DFT results

## CdCl4Sn (space group C2/m)
rev-vdW-DF2 results
calculated smallest valence-to-conduction band gap at the same k-point: 3.148 eV

## Li3PS4 (lithium tetrathiophosphate) (space group I-42m), (100)-oriented surface, 8.4 Å film
HSE06@PBE results
calculated smallest valence-to-conduction band gap at the same k-point: 3.046 eV

## ilmenite-type magnesium metagermanate
PBE0@PBE results
calculated smallest valence-to-conduction band gap at the same k-point: 6.585 eV
experiment: MgGeO3 (Pbca): optical gap 5.68 eV (polycrystal, 295 K, diffuse reflectance)

## InGaZnO4 (indium gallium zinc oxide) (space group R3m), (11-20)-oriented surface, 6.6 Å film
LDA results
calculated smallest valence-to-conduction band gap at the same k-point: 1.728 eV
experiment: bulk InGaZnO4 (R-3m): band gap 3.27 eV (powder, optical gap)

## GeSSe (space group P3m1), free-standing 2D crystal, 2 layers
HSE03 results
calculated smallest valence-to-conduction band gap at the same k-point: 1.003 eV

## LaNbO4 (lanthanum orthoniobate) (space group I41/a)
optB88-vdW results
calculated smallest valence-to-conduction band gap at the same k-point: 4.226 eV
experiment: LaNbO4 (C2/c): optical gap 4.35 eV (from a fit that allows for excitons, at an unstated temperature, by diffuse reflectance, on a powder)

## InGa2N3 (space group Imm2), (010) surface, 5.0 Å film
HSE06@PBE results
calculated smallest valence-to-conduction band gap at the same k-point: 2.092 eV

## MoO6W (space group Pmn21)
rev-vdW-DF2 results
calculated smallest valence-to-conduction band gap at the same k-point: 2.175 eV

## As4Ga5Sb (space group Cm)
HSE06@PBE results
calculated smallest valence-to-conduction band gap at the same k-point: 0.905 eV

## AlN2Sc(110) slab (space group P4/mmm), 4.3 Å film
HSEsol results
calculated smallest valence-to-conduction band gap at the same k-point: 2.081 eV

## β-trisilicon tetranitride
PBE0@PBE results
calculated smallest valence-to-conduction band gap at the same k-point: 6.744 eV
experiment: Si3N4 (cubic spinel, Fd-3m): band gap 4.8 eV (powder, soft X-ray absorption and emission spectroscopy)

## ZrTe5 (space group Cmcm), sheet, 2 layers
LDA results
remark: doubtful: the gap is so narrow that the bands may be crossed or inverted
calculated smallest valence-to-conduction band gap at the same k-point: 0.116 eV
experiment: ZrTe5 (Cmcm): band gap 0.08 eV (monolayer, 2D topological insulator gap, at surface step edge)